Calculated properties

| crystal | space group | theory | remark | result | measured |
|---|---|---|---|---|---|
| KInP2 | P2_1 | ensemble Monte Carlo (on r²SCAN's valleys corrected by HSE06) | with couplings borrowed from higher states | relative decrease in electron velocity between the peak-velocity field and twice that field 12 %; peak electron drift velocity 0.69 10⁷ cm/s; electric field to reach 90% of the maximum electron drift velocity 100 kV/cm; electron drift mobility in the field direction from Monte Carlo simulation 93 cm² V⁻¹ s⁻¹; average carrier energy for electrons under a 100 kV/cm applied field 0.086 eV; average electron transit velocity for the first 50 nm traveled in a 100 kV/cm field 0.61 10⁷ cm/s | - |
| CdIn | I4_1md | r2SCAN | - | modulus of rigidity (G) 9 GPa; Young's modulus E 26 GPa | - |
| WTeSe | P-6m2 | HSE06+D3 | - | mean atomic volume 21 Å³ per atom | - |
| Ag | C2/m | r2SCAN | - | mean atomic volume 17 Å³ per atom | Ag (Fm-3m): volume 17.05 Å³/atom (293 K, diffraction) |